formula	space group	system	method	volume [Å^3/atom]	expt.
ZrMoTe4	Pmn2_1	-	PBE+D3(BJ)	25.9	-
CoPt7Si8	Pm	-	PET-OMat-S (machine-learned potential)	14.9	-
SiGeO4	Pmn2_1	-	rigid-ion Morse (force field)	8.9	-
FeAu7	I4/mmm	-1% uniaxial strain along [110]	EAM (force field)	16.2	-
SnGe4SeTe4	Cm	ε_biax = -2% in the (010) plane	PBEsol	25.3	-
Hg2Zn2SeSTe2	P3m1	+3% uniaxial strain along [0001]	Stillinger-Weber (force field)	27.7	-
Ga3Al3N5As	Cm	ε_biax = -1% in the (001) plane	PBE	12.7	-
Pb2Bi2Te5	P-3m1	-	LDA	33.1	-
hcp Fe	P6_3/mmc	P = 6 GPa	SevenNet-0 (machine-learned potential)	10.0	Fe (Im-3m) at ambient pressure: volume = 11.64 Å³/atom (10 K, diffraction)
Mo4Re	C2/m	-0.5% biaxial strain in the (001) plane	PET-OMat-S (machine-learned potential)	15.6	-
Eu2STe	P4/mmm	-	PBEsol+U	30.4	-
TaVC2	P-6	-	WC	10.5	-
CsAlO2	Fd-3m	-	PBEsol	16.7	volume = 16.60 Å³/atom (diffraction)
Fe3Co10Pt	P3m1	ε_biax = +1% in the (0001) plane	PET-OMat-S (machine-learned potential)	11.6	-
HfZr3Se8	P-4m2	-	GFN1-xTB (tight binding)	24.2	-
VW2SiGe5	Cm	-	PET-MAD-S 1.6 (machine-learned potential)	14.5	-
KLiTa2O6	R3m	-	r2SCAN	15.4	-
Zr2GeSiO8	I-4	-	WC	10.2	-
ScIn3O6	R3	ε_biax = -1.5% in the (0001) plane	PET-OMat-S (machine-learned potential)	12.8	-
Mg2CdZn2O5	R3m	ε_biax = +2.25% in the (10-10) plane	PBE	13.4	-
CaSrNF	R3m	+1% biaxial strain in the (0001) plane	r2SCAN	17.4	-
ZrSi3O8	P3m1	-	SevenNet-l3i5+D3(BJ) (machine-learned potential)	20.1	-
K2SeO	P6_3mc	-0.8% [0001] uniaxial strain	LDA	22.6	-
Ge7Si3	R3m	-	GFN1-xTB (tight binding)	23.6	-
PtNiCu2Al4	Pmmm	ε_biax = -2% in the (001) plane	PBE	13.3	-
TiW	Cmmm	ε_biax = +1.6% in the (010) plane	PBE	16.5	-
Pb2Hf2N3F3	Pmmm	-	PBE	15.2	-
ScSnGeSbSe5	P3m1	ε_biax = +1% in the (0001) plane	rVV10	26.5	-
ZrMoN2	P-6m2	ε_biax = +0.5% in the (0001) plane	r2SCAN	12.9	-
MoNbSe4	P-6m2	-	GFN1-xTB (tight binding)	18.8	-
MoN	P63/mmc	-	BLYP	10.6	MoN (P63mc): volume = 10.01 Å³/atom (diffraction)
ZnHg4S5	I-4m2	-	Stillinger-Weber (force field)	24.0	-